Simulation summary

In the lab, MnTiO3 (R3c) shows an ordered moment of 3.9 μB (for Mn, at 2 K, by neutron diffraction). Calculations on manganese titanate-II with r²SCAN+U yield a maximum local magnetic moment of 4.16 μB, a μ_0M_s of 0.00 T and an E(lowest non-FM order) − E(FM) of -22 meV per magnetic atom.

With r²SCAN, we obtain for MnAl3Ge [Pmm2] a maximum local magnetic moment of 3.42 μB, a μ_0M_s of 0.00 T, an abs(P(E_F)) of 0.00 % and an E(lowest non-FM order) − E(FM) of -108 meV per magnetic atom.

In experiments on CrVO4 (Cmcm), the ordered moment is 2.1 μB (for Cr, 4.2 K). Calculations on CrVO4 (chromium vanadate) [Cc, #9] with HSE06 yield a maximum local magnetic moment of 2.41 μB, a μ_0M_s of 0.58 T and an E(lowest non-FM order) − E(FM) of 3 meV per magnetic atom.

With r²SCAN+U, we obtain for CrRh3O6 [Pbca, #61] a maximum local magnetic moment of 2.39 μB, a μ_0M_s of 0.00 T and an E(lowest non-FM order) − E(FM) of -8 meV per magnetic atom.

Calculations on Cr2Mn3H5 [P-3m1] with r²SCAN yield a maximum local magnetic moment of 2.81 μB, a μ_0M_s of 0.00 T and an abs(P(E_F)) of 0.00 %.

With r²SCAN, we obtain for NdMnN2 [I-42d, #122] (remark: 4f moments left out) a maximum local magnetic moment of 2.85 μB, a μ_0M_s of 0.00 T, an abs(P(E_F)) of 0.00 % and an E(lowest non-FM order) − E(FM) of -161.5 meV per magnetic atom.

With r²SCAN, we obtain for Co6AlSi [P4/mmm, #123] a maximum local magnetic moment of 1.96 μB, a μ_0M_s of 1.20 T, an abs(P(E_F)) of 21 % and an E(lowest non-FM order) − E(FM) of 147 meV per magnetic atom.

Calculations on Ca2ZnIrO6 [P21/c] with r²SCAN yield a maximum local magnetic moment of 1.13 μB, a μ_0M_s of 0.00 T and an E(lowest non-FM order) − E(FM) of -31 meV per magnetic atom.

Calculations on Mn3InC [Pm-3m, #221] with r²SCAN (remark: the magnetic order is undecided) yield a maximum local magnetic moment of 3.19 μB, a μ_0M_s of 0.00 T, an abs(P(E_F)) of 0.00 % and an E(lowest non-FM order) − E(FM) of -1 meV per magnetic atom.

With r²SCAN+rVV10, we obtain for ZrV2S5 [P-1] (remark: the magnetic order is undecided) a maximum local magnetic moment of 1.90 μB, a μ_0M_s of 0.30 T, an abs(P(E_F)) of 100 % and an E(lowest non-FM order) − E(FM) of 3 meV per magnetic atom.

With r²SCAN+rVV10, we obtain for Mn7As3 [I4/mmm, #139] a maximum local magnetic moment of 3.93 μB, a μ_0M_s of 0.00 T, an abs(P(E_F)) of 0.00 % and an E(lowest non-FM order) − E(FM) of -134 meV per magnetic atom.

With r²SCAN, we obtain for CoNi3B2 [Fmm2, #42] a maximum local magnetic moment of 1.38 μB, a μ_0M_s of 0.00 T, an abs(P(E_F)) of 0.00 % and an E(lowest non-FM order) − E(FM) of -28 meV per magnetic atom.

Calculations on CrNbO5 [Pbcm, #57] with r²SCAN+U+rVV10 (remark: the magnetic order is undecided) yield a maximum local magnetic moment of 0.82 μB, a μ_0M_s of 0.15 T and an E(lowest non-FM order) − E(FM) of 0.0 meV per magnetic atom.

With r²SCAN, we obtain for Cu2MoO6 [Pbcn, #60] a maximum local magnetic moment of 0.83 μB, a μ_0M_s of 0.00 T and an E(lowest non-FM order) − E(FM) of -17 meV per magnetic atom.

Calculations on MnZnSb [P21/m, #11] with r²SCAN+rVV10 yield a maximum local magnetic moment of 3.60 μB, a μ_0M_s of 0.00 T, an abs(P(E_F)) of 0.00 % and an E(lowest non-FM order) − E(FM) of -13 meV per magnetic atom.

Calculations on Sc2CrCo3 [P63/mmc, #194] with rev-vdW-DF2 yield a maximum local magnetic moment of 0.60 μB, a μ_0M_s of 0.00 T, an abs(P(E_F)) of 0.00 % and an E(lowest non-FM order) − E(FM) of -4 meV per magnetic atom.